DFT results

GGA-PBEsol gives BGa₂InSb₄ (No. 6) ((001)-plane biaxial strain: +1%) a cell volume per atom of 27.4 Å^3/atom. As measured, MnS (F-43m) has a volume of 21.95 Å³/atom (diffraction). r²SCANh predicts that MnS (Cmc21) has a cell volume per atom of 21.9 Å^3/atom. GGA-PBEsol predicts that Co₂FeMn₃Ni₂ (No. 21) (remark: doubtful) has a cell volume per atom of 10.7 Å^3/atom. PET-OMat-S (machine-learned potential) predicts that BaSb2Al2O7 (R32) has a cell volume per atom of 17.9 Å^3/atom. r2SCAN meta-GGA gives Au₅Y (No. 189) a cell volume per atom of 19.1 Å^3/atom. PET-MAD-S 1.6 (machine-learned potential) predicts that Cl₆CsLiTe (No. 149) (under an applied pressure of 6 GPa) has a cell volume per atom of 25.6 Å^3/atom. HSE06 hybrid DFT predicts that Bi₂SrZn₂ (No. 164) has a cell volume per atom of 29.5 Å^3/atom. HSEsol gives ordered Na₀.₅Li₀.₅CuBr₂ (No. 23) (remark: doubtful: it relaxed to a cell whose proportions differ from the given one's by over 8%) a cell volume per atom of 25.2 Å^3/atom. GGA-PBEsol predicts that Al₃As₂N (No. 119) has a cell volume per atom of 17.7 Å^3/atom. rVV10 gives HfS₄Se₂Ta₂ (No. 164) a cell volume per atom of 21.8 Å^3/atom. HSE06 hybrid DFT predicts that ordered HgSn₀.₅Ge₀.₅P₂ (No. 82) has a cell volume per atom of 23.8 Å^3/atom. As measured, unstrained CaO3Si (P-1) has a volume of 12.18 Å³/atom (diffraction). DFT-LDA gives cubic CaO₃Si perovskite (No. 221) ((110)-plane biaxial strain: +3%) a cell volume per atom of 9.3 Å^3/atom.